Calculated properties

Calculations on SnSi2C3 (P3m1) (under biaxial strain of -3% in the (0001) plane, other dimensions fixed) with PBEsol0 yield a calculated lowest direct band-gap energy E_dir of 3.217 eV.

With rev-vdW-DF2, we obtain for GeS (R3m) (-1% biaxial strain in the (0001) plane) a lowest optical phonon frequency at Γ (imaginary shown as negative) of 131.2 cm^-1.

With PBEsol, we obtain for K2Na2OI2 (I4/mmm) a lowest optical phonon frequency at Γ (imaginary shown as negative) of 13.41 cm^-1.

Calculations on PbSi4C5 (R3m) with GFN1-xTB (tight binding) yield a lowest optical phonon frequency at Γ (imaginary shown as negative) of 79.99 cm^-1.

Calculations on a sheet of In2SeS with LDA (remark: without LO-TO splitting) yield an ω_max(Γ) of 283 cm^-1.

Calculations on NaLaTi2O6 (P4/mmm) with PBE (remark: doubtful: it includes the strain energy of another functional's geometry) yield a ΔHf of -3.01 eV/atom.

With PBEsol, we obtain for zinc-blende ZnSe (F-43m) (-1.5% biaxial strain in the (001) plane) an elastic strain energy of 2.969 meV atom⁻¹ and an average in-plane stress (tensile positive) of -1.278 GPa.

Calculations on rock-salt InN with PBEsol yield a cell parameter a of 4.640 angstrom, a ρ_calc of 8.564 g/cm^3, a mean distance to the closest neighbouring atom of 2.320 angstrom, a shortest In nearest-neighbour distance of 2.320 angstrom and a largest In–ligand distance in the first coordination shell of 2.320 angstrom. Measurements on InN (wurtzite, P63mc) find a density of 6810 kg/m³ (300 K).

With PET-OMat-S (machine-learned potential), we obtain for BaAl2 (Fd-3m) a volume of 26.0 Å³/atom.

Calculations on L10 TiGa (P4/mmm) (under biaxial strain of +2.4% in the (001) plane, other dimensions fixed) with SevenNet-0 (machine-learned potential) yield an elastic strain energy of 12.25 meV atom⁻¹ and an average in-plane stress (tensile positive) of 4.820 GPa.

Calculations on KLaHf2O6 (Amm2) (starting from the Amm2 structure) with HSE06@PBE yield a calculated energy gap of 5.57 eV.

Calculations on WMoO6 (Imma) (biaxially strained by +1.5% in the (001) plane) with r2SCAN (remark: doubtful) yield an elastic strain energy of 8.175 meV atom⁻¹.

Calculations on GaBP2 (I2_12_12_1) with PBE yield a ρ_calc of 3.759 g/cm^3, a mean distance to the closest neighbouring atom of 2.102 angstrom, a cell parameter a of 5.013 angstrom, a cell parameter along the b axis of 5.122 angstrom and a c lattice constant of 19.61 angstrom.

With LDA, we obtain for Pt3NiGeSi3 (Pm) (remark: doubtful: it includes the strain energy of another functional's geometry) a ΔHf of -0.63 eV/atom.

Calculations on CoNiGeSi (Pm) with PBEsol yield a shortest Ge nearest-neighbour distance of 2.287 angstrom and a largest Ge–ligand distance in the first coordination shell of 2.629 angstrom.

With PBE, we obtain for PtPdSi2 (Cc) a density of states within about 0.4 eV of the Fermi energy of 0.262 states/eV per atom.

Calculations on a nanosheet of GeAsSe (uniaxially strained in-plane by +1%, normal to a shortest lattice vector) with PBE (remark: without LO-TO splitting) yield an ω_max(Γ) of 313 cm^-1.

Calculations on Li3La (Fm-3m) with PBEsol yield a density of states within about 0.2 eV of the Fermi energy of 1.229 states/eV per atom and a ⟨vF⟩ of 2.033 10⁵ m/s.

Calculations on Co2OS (P-6m2) (at a pressure of 10 GPa) with PBEsol (remark: doubtful) yield a density of states within about 0.2 eV of the Fermi energy of 0.533 states/eV per atom.

Calculations on BiAsSeTe2 (R3m) with PBE+D3(BJ) yield a VRH shear modulus G of 27.09 GPa, a Young's modulus (Voigt–Reuss–Hill average) of 66.76 GPa, an elastic constant C11 of 91.87 GPa, an elastic constant C12 of 20.66 GPa, an elastic constant C13 of 27.98 GPa and an elastic constant C33 of 49.38 GPa.

Calculations on a nanosheet of BiSbTe3 with LDA yield a calculated energy gap of 0.75 eV.

With PBE, we obtain for wurtzite BAs (P63mc) a volume of 13.9 Å³/atom. Experiment gives BAs (F-43m) a volume of 13.63 Å³/atom (diffraction).

Calculations on 3C-Ag with PBE yield a volume of 17.8 Å³/atom. Experiment gives it a volume of 17.05 Å³/atom (293 K, diffraction).

With PET-OMAD-S (machine-learned potential), we obtain for In3GaNSb3 (Pmm2) a bulk modulus B of 56 GPa.